[DFT (r2SCAN)] Y2MgTe4 (Fd-3m, No. 227): crystal density = 4.80 g/cm^3, energy relative to the most stable decomposition products = 10 meV per atom, cohesive energy = 4.23 eV atom⁻¹
[DFT (r2SCAN)] HoTi3Sn (P4/nmm, No. 129) (remark: 4f moments left out; the magnetic order is undecided): net spin moment = 0.18 Bohr magnetons per atom
[r2SCAN+rVV10] Sc2V3Sb4 (I4/mmm, No. 139): heat of formation = -0.32 eV atom⁻¹
[DFT (r2SCAN)] Bi3RhZrIr3O14 (R-3m, No. 166): heat of formation = -1.41 eV atom⁻¹
[r2SCAN+rVV10] ScMo2Co3Ge3 (Imm2, No. 44): net spin moment = 0.00 Bohr magnetons per atom
[DFT (r2SCAN)] ZnPdScF7 (Pmmm, No. 47): net spin moment = 0.00 Bohr magnetons per atom
[r2SCAN+U] Ba2FeCrO5 (Ima2, No. 46): maximum local magnetic moment = 3.63 μB, magnetisation μ0M = 0.00 T, FM stabilisation energy against the most favourable competing order = -122 meV per magnetic atom
[hybrid DFT (HSE06)] 2H-WTe2 (P63/mmc): calculated bandgap = 1.24 eV [observed: WTe2 (1T'): band gap 0.06 eV (monolayer, film, epitaxial, approximate, spin-orbit gap, STS and ARPES)]
[DFT (r2SCAN)] Fe2AlSn (Pmn2_1, No. 31): maximum local magnetic moment = 2.48 μB, magnetisation μ0M = 0.00 T, unsigned degree of spin polarisation at EF = 0.00 %, FM stabilisation energy against the most favourable competing order = -15 meV per magnetic atom
[DFT (r2SCAN)] Ba2NbMoO6 (I4_1/amd, No. 141): atomic volume = 13.7 A^3/atom
[DFT (r2SCAN)] (0 0 1)-oriented BaB3C2N surface (C2, No. 5): workfunction = 2.07 eV
[DFT (r2SCAN)] Sr2Sc2O5 (Pnma, No. 62): calculated lowest direct bandgap = 3.38 eV
[r2SCAN+rVV10] PdGeSb2S6 (R-3m, No. 166): atomic volume = 21.1 A^3/atom
[DFT (r2SCAN)] Ra4ThMo2O12 (R-3m): crystal density = 8.35 g/cm^3, energy relative to the most stable decomposition products = 16 meV per atom, cohesive energy = 5.94 eV atom⁻¹
[DFT (r2SCAN)] A15 Nb3Os (Pm-3n): atomic volume = 17.0 A^3/atom [observed: volume 16.79 Å³/atom (diffraction)]
[r2SCAN+U] La2NiInO6 (P-1): crystal density = 7.09 g/cm^3, energy relative to the most stable decomposition products = 34 meV per atom
[r2SCAN+U] Ni2WO5 (P-1, No. 2): maximum local magnetic moment = 1.70 μB, magnetisation μ0M = 0.00 T, FM stabilisation energy against the most favourable competing order = -12 meV per magnetic atom
[hybrid DFT (HSE06)] Ag2MgHfO4 (Pnnm, No. 58): calculated bandgap = 3.23 eV
[the RPA on formation and cohesion (on r2SCAN's orbitals)] barium telluride (BaTe) (Cmcm, No. 63): formation energy from exact exchange plus RPA correlation (EXX+RPA) = -1.98 eV atom⁻¹, E_coh (RPA) = 3.99 eV atom⁻¹ [observed: BaTe (Fm-3m): cohesive energy 707 kJ/mol, or 3.66 eV per atom (heats of formation); BaTe (NaCl type (B1), Fm-3m): formation enthalpy -266 kJ/mol (298 K)]
[r2SCAN+rVV10] Ru2WO7 (P21/c): heat of formation = -1.62 eV atom⁻¹
[r2SCAN+DMFT at 600 K with a fixed double counting, paramagnetic] NbWFe4 (P6_3mc, No. 186), double counting: fixed, bands: r2scan, kelvin: 600: gap in the paramagnetic DMFT spectral function = 0.0 eV, maximum persistent local moment μ_loc (one Cartesian component, paramagnetic DMFT) = 0.65 μB, largest equal-time local moment ⟨m_z²⟩^(1/2) from dynamical mean-field theory (DMFT) = 1.94 μB
[r2SCAN+rVV10] GeSbSe4 (P-1): net spin moment = 0.00 Bohr magnetons per atom
[DFT (r2SCAN)] YCu5O4 (P2/c, No. 13): calculated lowest direct bandgap = 0.70 eV
[DFT (r2SCAN)] ZnFe2S4 (I-4, No. 82): heat of formation = -0.62 eV atom⁻¹